According to r2SCAN+rVV10, K<sub>2</sub>Pa<sub>2</sub>NpSe<sub>6</sub> in C2/m has an average QTAIM atomic volume of K of 22.2 Å^3, an average QTAIM atomic volume of Pa of 22.4 Å^3, an average QTAIM atomic volume of Np of 22.3 Å^3 and an average QTAIM atomic volume of Se of 39.4 Å^3. According to r2SCAN+rVV10, SiCl<sub>4</sub> in P2<sub>1</sub>/c has a dE_g/dP of 10.7 meV/GPa, a calculated slope of E<sub>g</sub> versus the natural logarithm of volume of -0.08 eV, a calculated volume deformation potential of the minimum direct band gap of -0.20 eV and a modulus of hydrostatic compression of 7.8 GPa. At the r2SCAN+U level, Mg<sub>4</sub>NiO<sub>5</sub> in C2/m shows an elastic constant C<sub>44</sub> of 137 GPa, an elastic constant C<sub>55</sub> of 129 GPa, an elastic constant C<sub>66</sub> of 118 GPa, an elastic constant C<sub>15</sub> of 4.2 GPa, an elastic constant C<sub>25</sub> of 10.9 GPa and an elastic constant C<sub>35</sub> of -14.9 GPa. At the r2SCAN+rVV10 level, C<sub>7</sub>H<sub>7</sub>NO<sub>3</sub> in P-1 shows an elastic constant C<sub>11</sub> of 21.0 GPa, an elastic constant C<sub>12</sub> of 4.9 GPa, an elastic constant C<sub>13</sub> of 11.0 GPa, an elastic constant C<sub>22</sub> of 45.4 GPa, an elastic constant C<sub>23</sub> of 5.2 GPa and an elastic constant C<sub>33</sub> of 15.4 GPa. At the r2SCAN meta-GGA level, Ti3Ga2Sn in Cmmm shows a DOS at E<sub>F</sub> with SOC of 0.50 per eV per atom. At the r2SCAN meta-GGA level, SrHfP<sub>2</sub> in R-3m shows an elastic constant C<sub>11</sub> of 154 GPa, an elastic constant C<sub>12</sub> of 39.0 GPa, an elastic constant C<sub>13</sub> of 51.4 GPa, an elastic constant C<sub>33</sub> of 155 GPa, an elastic constant C<sub>44</sub> of 69.3 GPa and an elastic constant C<sub>14</sub> of 22.2 GPa. At the r2SCAN+rVV10 level, Hf<sub>2</sub>SbTe<sub>2</sub> in R-3m shows an ε′(633 nm) of 8.3 and an Im(ε) at 633 nm of 6.6. At the r2SCAN meta-GGA level, BaLaAu<sub>2</sub> in Pmn2<sub>1</sub> shows an imaginary part of the interband dielectric function at 0.5 eV of 74, an imaginary part of the interband dielectric function at 0.75 eV of 48, an imaginary part of the interband dielectric function at 1 eV of 34, an imaginary part of the interband dielectric function at 1.25 eV of 23, an imaginary part of the interband dielectric function at 1.5 eV of 16 and an imaginary part of the interband dielectric function at 2 eV of 8.8. At the r2SCAN meta-GGA level, TiMnIrAl in I-4m2 shows a closest Mn–Al contact distance of 2.66 Å, a closest Ti–Ir contact distance of 2.66 Å and a closest Ti–Mn contact distance of 2.66 Å. At the r2SCAN meta-GGA level, TiCoPt<sub>2</sub> in P4/mmm shows a DOS at E<sub>F</sub> of 0.25 per eV per atom. At the r2SCAN meta-GGA level, Bi6TiV2O16 in C2 shows a b-axis electron effective mass of 0.94 m0, an effective electron mass at 3° to the ab-plane normal of 2.6 m0 and an electron effective mass along a direction 3° from [100] of 9.3 m0. At the r2SCAN meta-GGA level, Zr<sub>3</sub>PdO in Cmcm shows an average partial charge on zirconium by Bader partitioning of 1.23 e, an average partial charge on palladium by Bader partitioning of -2.18 e and an average partial charge on oxygen by Bader partitioning of -1.52 e. According to r2SCAN+rVV10, Sr<sub>6</sub>As<sub>2</sub>PCl<sub>3</sub> in C2/m has a formation energy relative to the convex hull of 20 meV per atom, a cohesive energy per atom of 4.09 eV/atom and a density ρ of 3.72 g/cc. According to r2SCAN+U shifted to the HSE06 gap, Bi2FeF8 in C2/m has a static refractive index n(0) of 1.74, a high-frequency relative permittivity of 3.02, a refractive index at 589 nm of 1.77, a long-wavelength birefringence of 0.019, a double refraction for 589 nm light of 0.017 and a V-number of 33. According to HSE06 hybrid DFT, Ca<sub>2</sub>FePtO<sub>6</sub> in C2/m has a calculated lowest direct bandgap of 0.59 eV. According to r2SCAN meta-GGA, NiRhIr in I4mm has an average partial charge on nickel by Bader partitioning of 0.23 e, an average partial charge on rhodium by Bader partitioning of -0.05 e and an average partial charge on iridium by Bader partitioning of -0.18 e. According to r2SCAN meta-GGA, monoclinic GeO<sub>2</sub> has a volume per atom of 9 A^3/atom. In the lab, GeO2 (P42/mnm) shows a volume of 9.22 Å³/atom (diffraction). At the r2SCAN meta-GGA level, Ca<sub>2</sub>Ag<sub>4</sub>InSn<sub>3</sub> in P-4m2 shows a volume per atom of 24 A^3/atom. At the r2SCAN meta-GGA level, NiPdPtGa in Pmmm shows a magnitude of m<sub>s</sub>(Ni) with SOC of 0.68 μ_B and a net spin moment μ<sub>S</sub> from a spin-orbit calculation of 0.85 μB per formula unit. According to r2SCAN meta-GGA, MnCo in Cmme has a volume per atom of 12 A^3/atom. At the r2SCAN shifted to the HSE06 gap level, CuAlTeSe in I212121 shows a calculated absorption threshold measured from the band-gap energy of 0.08 eV, an optical absorption edge at 10 μm⁻¹ (direct transitions only) of 3.07 eV, a direct absorption coefficient at 589 nm of 2.2 per μm and an ideal solar cell efficiency for a 0.5 μm thick absorber with direct absorption only of 22.7 %. At the r2SCAN+U level, Ca<sub>2</sub>VO<sub>4</sub> in P2<sub>1</sub>/c shows a 3d-projected electron count per V site in the occupied bands of 3.1, a centre of gravity of the occupied V 3d states with respect to the top of the valence band of -4.30 eV, a 2p-projected electron count per O site in the occupied bands of 5.1 and a centre of gravity of the occupied O 2p states with respect to the top of the valence band of -4.33 eV. According to r2SCAN meta-GGA, Th<sub>2</sub>Cu in I4/mcm has a Cu quadrupolar coupling magnitude of 2.09 MHz and a highest-frequency Cu NQR line of 1.05 MHz. At the r2SCAN+rVV10 level, Ba2As2S5 in Pca21 shows a closest As–S contact distance of 2.20 Å and a closest Ba–S contact distance of 3.13 Å. According to r2SCAN meta-GGA, Sr2IrPdGa4 in Amm2 has an elastic constant C<sub>11</sub> of 91.7 GPa, an elastic constant C<sub>12</sub> of 72.7 GPa, an elastic constant C<sub>13</sub> of 34.2 GPa, an elastic constant C<sub>22</sub> of 128 GPa, an elastic constant C<sub>23</sub> of 32.1 GPa and an elastic constant C<sub>33</sub> of 80.6 GPa. At the r2SCAN meta-GGA level, Ta<sub>2</sub>V<sub>4</sub>W<sub>5</sub> in P-1 shows a (ρλ)_max (worst transport axis) of 9.34 ×10⁻¹⁶ Ω m². At the r2SCAN meta-GGA level, Li<sub>2</sub>AuTl in F-43m shows a 5d-projected electron count per Au site in the occupied bands of 9.7, a normalized first moment of the occupied Au 5d projected density of states about E<sub>F</sub> of -4.55 eV, a 6s-projected electron count per Tl site in the occupied bands of 1.5, a normalized first moment of the occupied Tl 6s projected density of states about E<sub>F</sub> of -6.87 eV, a 6p-projected electron count per Tl site in the occupied bands of 2.8 and a normalized first moment of the occupied Tl 6p projected density of states about E<sub>F</sub> of -2.33 eV. At the r2SCAN+rVV10 level, La2YBi3 in P-3m1 shows a solar absorptance of an opaque sample of 59 %, a visible transmittance T<sub>vis</sub> at a film thickness of 10 nm of 34 %, a width of the hyperbolic region of 0.00 eV and an interband ε<sub>2</sub> averaged over 800–2500 nm of 11. According to r2SCAN meta-GGA, ErAlTeO<sub>6</sub> in P-31c has a density of states effective mass for electrons of 0.56 m0, an effective density of states for electrons at T = 300 K of 1e+19 cm⁻³, an energy separation between the two lowest conduction bands of 0.61 eV, a hole effective mass of 3.8 m0, a hole DOS mass m<sub>dh</sub> of 13 m0 and an effective density of states at the valence band edge at 300 K of 1.2e+21 cm⁻³. At the r2SCAN meta-GGA level, In<sub>4</sub>GaSn in C2/m shows a reflectivity (450 nm) of 82 %, a reflectivity (550 nm) of 82 %, a reflectivity (633 nm) of 81 % and a reflectivity (650 nm) of 81 %. At the r2SCAN meta-GGA level, LaCo<sub>2</sub>BC in Cmcm shows a volume per atom of 13 A^3/atom. At the r2SCAN+rVV10 shifted to the HSE06 gap level, RbBaYCl<sub>6</sub> in P-31c shows an optical absorption edge at 1 μm⁻¹ (direct transitions only) of 6.78 eV, a calculated absorption threshold measured from the band-gap energy of 0.13 eV, an optical absorption edge at 10 μm⁻¹ (direct transitions only) of 6.85 eV, a direct absorption coefficient at 589 nm of 0.00 per μm and an ideal solar cell efficiency for a 0.5 μm thick absorber with direct absorption only of 0.0 %.